Within SevenNet-0 (machine-learned potential), Ga2 In5 Sb7 (R3m) is found to have a bulk elastic modulus of 37 GPa. The (11-20) surface of TaNbCN (P3m1) (4.5 Å film) was studied in PBEsol, where its calculated VBM–CBM gap equals 0.00 eV. A Pb-on-In substitution (Pb_In) (site 1 of 3) in In1 N2 Sc1 (Pmm2) (on 1 of 6 sublattice sites) was studied in PET-MAD-S 1.6 (machine-learned potential), where its ΔE_sub equals 2.05 eV. When the (110) surface of ZnTe (F-43m) is measured, the surface energy is 0.56 J/m² ((110) face, fracture energy, fracture experiments). A (110) slab of zinc telluride (ZnTe) (thickness t = 10.9 Å) was studied in PBE, where its specific surface energy equals 0.24 J/m^2. A (10-10) slab of As3 Ga5 In1 P3 (P31m) (thickness t = 6.0 Å) was studied in PW91, where its ionization potential (IP) equals 5.53 eV. Within PBE, a (100) slab of Al1 Ni2 Sb1 (Pmn2_1) (thickness t = 7.7 Å) is found to have a N(E) within ~0.2 eV of E_F of 0.477 states/eV per atom. Bi4 S6 Sb4 Se1 Te5 (Pm) was studied in PET-OMat-S+D3(BJ) (machine-learned potential), where its E_form equals -0.25 eV per atom. Bi1 Na2 O6 Sb1 (R3) was studied in r2SCAN, where its crystallographic density D_x equals 5.771 g cm⁻³, its average nearest-neighbor distance ⟨d_NN⟩ equals 2.079 Å, its unit-cell parameter a equals 5.458 Å, its c lattice constant equals 15.82 Å, its mean nearest-neighbour (NN) distance of antimony for a coordination number of 6 equals 2.007 Å and its mean nearest-neighbour (NN) distance of bismuth for a coordination number of 6 equals 2.122 Å. Within SevenNet-0 (machine-learned potential), a (110) slab of Cu4 O1 S1 (P-43m) (thickness t = 6.4 Å) is found to have a specific surface energy of 0.55 J/m^2. Within PBEsol, a (110) slab of Cu1 Ni1 Zn2 (Pmmm) (thickness t = 6.3 Å) is found to have an average nearest-neighbor distance ⟨d_NN⟩ of 2.485 Å, a slab thickness d between the centres of the outermost atoms of 4.388 Å and a minimum atomic pair distance r_min of 2.423 Å. A (001) film of Ni2 V1 (thickness ≈ 8 Å, Pt substituted for the outermost Ni) was studied in PBE, where its N(E) within ~0.2 eV of E_F equals 1.066 states/eV per atom. Within PBE, a neutral Y antisite on the Ga site (Y_Ga) in Ga1 N3 Sc1 Y1 (P3m1) (24-atom cell, chemical potentials of the pure elements) is found to have a formation energy of -2.55 eV. Experiment gives LiNbO3 (R3c) a volume of 10.62 Å³/atom (293 K, diffraction). Within PBE, trigonal lithium metaniobate is found to have a V/N of 10.9 Å³ per atom. Within PBE, a (010) slab of Ge4 S1 Sn1 Te4 (Cm) (thickness t = 4.2 Å) is found to have an electron affinity of 3.91 eV. Within PBEsol, a neutral native Ge interstitial (Ge_i) in germanium (Ge) (calculated in a cell of 32 atoms) (remark: doubtful) is found to have a N(E) within ~0.4 eV of E_F of 0.236 states/eV per atom. Hf1 N2 Ti1 (P4/mmm) was studied in LDA, where its unit-cell parameter a equals 3.072 Å, its c lattice constant equals 4.342 Å, its crystallographic density D_x equals 10.31 g cm⁻³, its average nearest-neighbor distance ⟨d_NN⟩ equals 2.171 Å and its minimum atomic pair distance r_min equals 2.171 Å.